DFT results

compound  symmetry  system  experiment  method  volume [Å³/atom]
GaBSb2  P3m1, no. 156  -  -  PET-MAD-S 1.6 (machine-learned potential)  23
ordered Sn0.1Ge0.9  R3m, no. 160  -  -  PBEsol  24
lisitsynite (KBSi2O6)  -  +3% uniaxial strain along [001]  unstrained KBSi2O6 (P212121): volume = 12.23 Å³/atom (diffraction)  r2SCAN  12
BaCoO2  P3_121, no. 152  -  volume = 16.62 Å³/atom (diffraction)  PBEsol  16
RbScRu2O6  I-42m, no. 121  -  -  MACE-MPA-0 (machine-learned potential)  12
L12 Ni3Mn  Pm-3m, no. 221  -  volume = 11.60 Å³/atom (diffraction)  PBE  11
PrGdS3  Cmcm, no. 63  -  -  PBE+U  25
Ti6NbN7  R-3m, no. 166  at 3 GPa  -  GFN1-xTB (tight binding)  8